{"compound": "rutile SnO2", "space_group": "P42/mnm", "system": "-1.5% uniaxial strain along [100]", "method": "PW91", "average volume per atom [Å³/atom]": 12.5, "experimental value": "unstrained SnO2 (P42/mnm): volume 11.92 Å³/atom (diffraction)"}
{"compound": "O3-NaScO2", "space_group": "R-3m", "system": "+3% equibiaxial strain in (0001), other strain components zero", "method": "GW (G0W0 from PBEsol)", "theoretical direct band gap [eV]": 6.451}
{"compound": "monoclinic InAlO3", "space_group": "Cm", "system": "(010)-plane biaxial strain: -0.8%", "method": "DFT-PBEsol", "energy relative to the unstrained structure [meV/atom]": 1.724, "mean in-plane stress σ∥ (positive = tensile) [GPa]": -2.791}
{"compound": "rhombohedral La5AlO9", "space_group": "R3", "method": "SevenNet-l3i5+D3(BJ) (machine-learned potential)", "elastic stiffness coefficient c44 [GPa]": 22.72, "polycrystalline Poisson's ratio ν (Hill average)": 0.413, "aggregate compressional wave velocity VP [km/s]": 4.540, "vt (polycrystal) [km/s]": 1.746, "elastic-constant Debye temperature TD [K]": 235.6}
{"compound": "orthorhombic RhIr3O8", "space_group": "Cmmm", "system": "strained +3.38% in shear between [001] and [010]", "method": "DFT-PBE", "mean density of states in a window of roughly ±0.4 eV centred on EF [states/eV per atom]": 0.492, "energy relative to the unstrained structure [meV/atom]": 4.059, "σ_shear [GPa]": 3.542}
{"compound": "hexagonal VTa2N3", "space_group": "P-6m2", "method": "DFT-PBEsol", "E_f [eV per atom]": -1.28}
{"compound": "tetragonal Fe2Co3Au3", "space_group": "P-4m2", "method": "SevenNet-0 (machine-learned potential)", "softest optical mode frequency at q = 0 (negative if unstable) [1/cm]": 41.39}
{"compound": "rhombohedral CuScOS", "space_group": "R3m", "method": "optB88-vdW", "theoretical direct band gap [eV]": 1.119}